| crystal | symmetry | case | method | remark | result | measured |
|---|---|---|---|---|---|---|
| Ta₂Ti₂GeSi | P4mm | at the lattice parameters of Zr₂Ti₂GeSi | HSE06 | - | lowest Γ-point phonon frequency excluding acoustic modes (imaginary reported as negative) -51.96 cm^-1 | - |
| CaMgVI₆ | P312 | - | vdW-DF-cx | - | largest on-site spin moment 2.792 Bohr magnetons | - |
| TiMnGa₂ | P4/mmm | - | HSE06 | - | calculated band gap 0.00 eV | - |
| Ta₆Cu₃Ag | Amm2 | - | PET-OMAD-S (machine-learned potential) | - | V/N 15.8 Å^3/atom | - |
| GaAlTeS | P3m1 | - | rev-vdW-DF2 | - | lowest Γ-point phonon frequency excluding acoustic modes (imaginary reported as negative) 68.23 cm^-1 | - |
| monoclinic LuOF | - | - | PBEsol | - | lowest Γ-point phonon frequency excluding acoustic modes (imaginary reported as negative) 71.10 cm^-1; average ε∞ 3.367; zero-frequency electronic refractive index (directional average) 1.835 | - |
| MgCdZn₂Te₄ | P4̄2m | - | mBEEF | - | electron effective mass 0.13 mₑ | - |
| Ba₄Ge₃O₁₀ | I4/mmm | +1.5% strain along [110], no Poisson relaxation | PET-MAD-S 1.6+D3(BJ) (machine-learned potential) | - | lowest Γ-point phonon frequency excluding acoustic modes (imaginary reported as negative) 66.62 cm^-1 | - |
| alpha-quartz SiO₂ | - | under +6.75% shear between [11̄00] and [0001] | rigid-ion Morse (force field) | - | lowest Γ-point phonon frequency excluding acoustic modes (imaginary reported as negative) 150.7 cm^-1 | - |
| Zn₂SeTe | P3m1 | pressure: 2 GPa | LDA | - | calculated lowest direct bandgap 0.361 eV | ZnSe0.5Te0.5 (alloy, F-43m) at ambient pressure: band gap 2.3 eV |
| TiZnAl | P6̄m2 | at the lattice parameters of TiZnGa | HSEsol | - | lowest Γ-point phonon frequency excluding acoustic modes (imaginary reported as negative) 104.5 cm^-1 | - |
| Ag2GeS3 | Cc | - | optPBE-vdW | - | V/N 23.1 Å^3/atom | Ag2GeS3 (Cmc21): volume 22.06 Å³/atom (diffraction) |
| SrCa₂LaRh | P4/mmm | at the lattice parameters of SrCa₂LaNi | r2SCAN | - | near-Fermi-level density of states (DOS, window half-width ≈ 0.2 eV) 0.817 states/eV per atom; Drude ħω_p (rms average over x, y and z) 2.849 eV; basal-plane Drude plasma energy ħω_p 2.805 eV; Drude plasma energy ħω_p along the c axis 2.936 eV; directionally averaged resistivity–mean free path product 22.45 10⁻¹⁶ Ω m²; basal-plane resistivity scaling figure of merit (ρ0λ) 23.30 10⁻¹⁶ Ω m² | - |
| K₂Li₄LaAcAs₄ | C2/m | - | PBEsol | without LO-TO splitting | maximum zone-center phonon frequency (no LO-TO splitting) 388 cm^-1 | - |
| AuPt₂Sn | P4/mmm | - | HSE06 | - | bulk elastic modulus 189 GPa | - |
| Al₂NP | R3m | under biaxial strain of -4.5% in the (0001) plane, other dimensions fixed | LDA | - | strain energy Es 49.54 meV atom⁻¹; mean in-plane stress (negative in compression) -12.60 GPa | - |
| V₄CrFe | P4/mmm | under biaxial strain of +2% in the (001) plane, other dimensions fixed | PBEsol | - | lowest Γ-point phonon frequency excluding acoustic modes (imaginary reported as negative) 105.1 cm^-1 | - |
| Cu₃Sn | P6₃/mmc | -1% isotropic strain within the (0001) plane | PBEsol | - | lowest Γ-point phonon frequency excluding acoustic modes (imaginary reported as negative) 88.95 cm^-1 | - |
| Pd₅Pt | P4/mmm | at the lattice parameters of Pd₅Ni | HSE06 | without LO-TO splitting | maximum zone-center phonon frequency (no LO-TO splitting) 234 cm^-1 | - |
| W₃MoS₅Se₃ | P3m1 | +0.8% [112̄0] uniaxial strain | r²SCAN+D3(BJ) | - | strain energy Es 0.803 meV atom⁻¹; uniaxial stress σ (positive in tension) 1.690 GPa | - |
| TiIrRhCd | I4̄m2 | at the lattice parameters of TiIrRhIn | HSE12 | - | near-Fermi-level density of states (DOS, window half-width ≈ 0.2 eV) 0.290 states/eV per atom; mean Fermi velocity ⟨vF⟩ 7.854 10⁵ m/s | - |
| RuC₂ | Immm | - | PBEsol | - | calculated band gap 0.00 eV | - |
| SrPb₂Te₃ | P3̄m1 | - | r2SCAN | - | lowest Γ-point phonon frequency excluding acoustic modes (imaginary reported as negative) 37.73 cm^-1; average ε∞ 11.49; zero-frequency electronic refractive index (directional average) 3.390 | - |
| Ga₂Al₂P₃N | R3m | - | AM05 | - | calculated band gap 0.30 eV | - |